First-principles data

We ran r²SCAN+rVV10 on Cs₃Cu₈Se₆ in C2/m, no. 12 and found that its E_f is -0.57 eV/atom.
We ran r²SCAN+U on Fe₂V₃O₈ in Cmc2₁, no. 36 and found that its E_f is -2.17 eV/atom.
We ran r²SCANh on NaLa₂SbO₆ in R-3, no. 148 and found that its E_f is -2.81 eV/atom.
When Aurivillius-phase barium bismuth tantalate in I4/mmm, no. 139 is calculated with HSE06, the E_f is -2.37 eV/atom.
We ran r2SCAN on CsRhBr3 in Pm-3m (no spin) and found that its E_f is -0.99 eV/atom.
We ran r2SCAN on YScO3 in R-3 and found that its E_f is -3.81 eV/atom.
When KTcAs in P4/nmm, no. 129 is calculated with r2SCAN, the E_f is -0.34 eV/atom.
When OsGa3 in P42/mnm is calculated with r2SCAN, the E_f is -0.29 eV/atom. Measurements on OsGa3 (P42/mnm) find a formation enthalpy of -110 kJ/mol (298 K, direct synthesis calorimetry).
When TiVO₃ in R3c, no. 161 is calculated with PBE, the E_f is -2.62 eV/atom.
When iron tetrapolyvanadate (Fe₂V₄O₁₃) in P2₁/c, no. 14 is calculated with r²SCAN+U, the E_f is -2.17 eV/atom.
We ran PBE on LiMgF₃ in R3c, no. 161 and found that its E_f is -3.28 eV/atom.
We ran r²SCAN+U+rVV10 on Ca₄CoO₅ in R-3m, no. 166 and found that its E_f is -2.86 eV/atom.
We ran r²SCAN+U on MnF in R-3m and found that its E_f is -1.85 eV/atom.
We ran HSEsol on Na₂CdGeS₄ in I-4, no. 82 and found that its E_f is -0.89 eV/atom.
We ran r²SCAN+rVV10 on potassium dichloroargentate (KAgCl₂) in P6₃mc, no. 186 and found that its E_f is -1.44 eV/atom.
When Tm3GaN in Pm-3m is calculated with PBE, the E_f is -1.00 eV/atom.
We ran r²SCAN+U on sodium manganese trichloride (NaMnCl₃) in R3c, no. 161 and found that its E_f is -1.80 eV/atom. When NaMnCl3 (R-3) is measured, the formation enthalpy is -214.5 kcal/mol, or -1.86 eV/atom (298 K, solution calorimetry).
When KMg₄As₃ in R-3m, no. 166 is calculated with r²SCAN+rVV10, the E_f is -0.79 eV/atom.
When ScHfBe₄C₄ in P-3m1, no. 164 is calculated with r²SCAN+rVV10, the E_f is -0.47 eV/atom.
We ran r²SCAN+U+rVV10 on Cs₂LiMoCl₆ in Imm2, no. 44 and found that its E_f is -1.91 eV/atom.
When CuCrZr₂Se₄ in P-3m1, no. 164 is calculated with r²SCAN+rVV10, the E_f is -1.03 eV/atom.
When ordered K₀.₄Na₁.₆O in I4/m, no. 87 is calculated with r2SCAN, the E_f is -1.28 eV/atom.
When Ba₂In₆Se₁₁ in P1, no. 1 is calculated with r²SCAN+rVV10, the E_f is -1.04 eV/atom.
We ran r2SCAN on Cs₆AuO₂I in P-6m2, no. 187 and found that its E_f is -1.15 eV/atom.
When Rb2Hg2PdBr8 in C2/m is calculated with PBE, the E_f is -0.87 eV/atom.
When InNbI₆ in R-3, no. 148 is calculated with r²SCAN+rVV10, the E_f is -0.53 eV/atom.
We ran r²SCAN+D4 on diborane(6) (B₂H₆) in C2/m, no. 12 and found that its E_f is -0.04 eV/atom.
When MgHf₅Te₂ in I4/mcm, no. 140 (no spin) is calculated with r²SCAN+rVV10, the E_f is -0.28 eV/atom.
When B1 lithium chloride is calculated with r²SCAN0, the E_f is -2.11 eV/atom. Experiment gives it a formation enthalpy of -408.6 kJ/mol (298 K).
When Gd₂Pd₂In in P4/mbm, no. 127 is calculated with r2SCAN, the E_f is -0.87 eV/atom.
When SrCuAs₂ in P4/nmm, no. 129 is calculated with PBE, the E_f is -0.56 eV/atom.
When CsLa2I5 in Cmcm is calculated with HSE06+D3, the E_f is -1.62 eV/atom.